Crystal  Symmetry  Case  Method  Remark  net magnetic moment μ [Bohr magnetons per atom]  experimental value
SnMoO4  I41md  -  DFT-LDA  -  0.3  -
rutile cobaltous fluoride  -  -  DFT-LDA  -  1.0  -
CoPdMn₂  R3̄m  -  HSE06 hybrid DFT  -  2.7  -
Er₂BiSe  R3̄m  -  DFT (PBEsol)  -  1.2  -
ordered Mg₀.₅Cd₀.₅CoNiIn  P4̄m2  SL with (m, n) = (1, 1)  HSE06 hybrid DFT  -  0.4  -
Cr₆CoRh  Pm3̄  SL with (m, n) = (1, 1)  DFT (PBEsol)  -  0.2  -
MgMnSe₂  P4/mmm  SL with (m, n) = (1, 1)  rSCAN  not the ground state  1.3  -
YErPd2As2P2  P4mm  1 + 1 superlattice  MS1  doubtful: the run may have ended in a false, metastable or unconverged electronic or spin state  0.4  -
HoOH  F4̄3m  -  HSE06 hybrid DFT  -  1.3  -
Mg₂CoCd₃  R3̄m  -  HSE06 hybrid DFT  -  0.3  -
Fe₂NiGa inverse Heusler alloy  -  -  DFT-LDA  -  1.1  saturation moment per atom = 1.222 μB (inverse Heusler, Hg2CuTi type, SQUID magnetometry)
Mn₂CoRhZn₄  P4/mmm  SL with (m, n) = (1, 1)  DFT (PBEsol)  -  1.0  -
Mn₂Ga₂Se₅  -  two-dimensional structure, bilayer, parallel stacking, Se above subsurface Se  rVV10  -  1.0  -
NaCuMnTeSe  P3m1  2 + 2 superlattice  DFT (PBEsol)  -  1.0  -
ordered TiFe₂Al₀.₅Ga₀.₅  P4/mmm  SL with (m, n) = (1, 1)  r2SCAN-L  -  0.1  -
Mn₂Mo₂Fe  P4/m  SL with (m, n) = (1, 1)  rMS-RPBEl  -  0.8  -